{"formula": "calcium plumbate (Ca2PbO4)", "sg": "Pbam, #55", "expt.": "band gap = 2.94 eV (orthorhombic, powder)", "xc": "HSE06 hybrid DFT", "calculated VBM–CBM gap [eV]": 2.75}
{"formula": "MnB4", "sg": "Pnnm", "expt.": "MnB4 (C2/m): volume = 7.33 Å³/atom (diffraction)", "xc": "r2SCAN meta-GGA", "volume per atom [Å³ per atom]": 7.2}
{"formula": "La3N2S", "sg": "P-3m1, #164", "xc": "r²SCAN with the coupling to phonons", "linear specific heat coefficient γel (r2SCAN, incl. any SOC correction) [mJ/(mol K²)]": 4.18}
{"formula": "ordered Mg0.75Cd0.25S", "sg": "P-43m, #215", "xc": "Boltzmann equation in the hybrid HSE06", "proportion of lattice thermal conductivity due to interband phonon tunnelling at room temperature (Boltzmann transport, HSE06) [%]": 2.00, "max-to-min anisotropy ratio of the phonon thermal conductivity at room temperature from HSE06 BTE calculations": 1.00, "κL along the lowest-κ direction at room temperature (HSE06, BTE) [W/m-K]": 13.22, "HSE06-BTE average phonon linewidth normalized by frequency at room temperature [%]": 0.90, "directionally averaged HSE06 κL at room temperature [W/m-K]": 13.2}
{"formula": "Y2MoO6", "sg": "C2/c", "xc": "r²SCAN with independent particles and HSE06's gap", "Abbe number Vd": 27.5, "polarization-dependent absorption edge shift [eV]": 0.03, "independent-particle electronic dielectric constant": 4.42, "photovoltaic efficiency limit for an absorber thickness of 500 nm [%]": 0.0, "linear absorption coefficient at a wavelength of 589 nm [per μm]": 0.00}
{"formula": "Pt8Si2B", "sg": "C2/m", "xc": "r²SCAN, harmonic", "ω_max(Γ) (r2SCAN, no LO-TO splitting) [1/cm]": 491, "largest imaginary phonon frequency (r2SCAN, given as negative, 0 if none) [1/cm]": -63, "r2SCAN-calculated lowest optical vibrational frequency at Γ (minus sign for imaginary modes) [1/cm]": -42, "highest r2SCAN phonon frequency [1/cm]": 504, "lowest r2SCAN vibrational frequency among modes that double the unit cell (negative for an imaginary mode) [1/cm]": -63}
{"formula": "antifluorite Mg2Ge", "sg": "Fm-3m", "expt.": "static permittivity = 21.7", "xc": "r2SCAN meta-GGA", "εs": 19.4}
{"formula": "SrTcN3", "sg": "C2/c, #15", "xc": "HSE06 hybrid DFT", "calculated VBM–CBM gap [eV]": 2.57}